DFT results

| crystal | space group | system | experimental value | functional | result |
|---|---|---|---|---|---|
| Hf3ZrO8 | P-4m2 | -2.4% isotropic strain within the (001) plane | - | MS2 | average electron effective mass 1.04 m₀ |
| MnFe2 | P-3m1 | -1.5% isotropic strain within the (0001) plane | - | DFT (LDA) | cell volume per atom 9.6 Å³/atom |
| Ti2CN | P3m1 | under uniaxial strain of +2.4% in the [0001] direction | - | DFT-PBE | cell length a 3.021 Å; lattice parameter c 15.24 Å; mass density 5.035 g/cm3; average nearest-neighbor distance 2.143 Å; shortest Ti nearest-neighbour distance 2.131 Å; distance from Ti to its farthest first-shell neighbor 2.187 Å |
| orthorhombic distrontium silicide | - | +0.75% isotropic strain within the (010) plane | unstrained Sr2Si (Pnma): volume 33.35 Å³/atom (diffraction) | DFT-PBE | cell volume per atom 33.9 Å³/atom |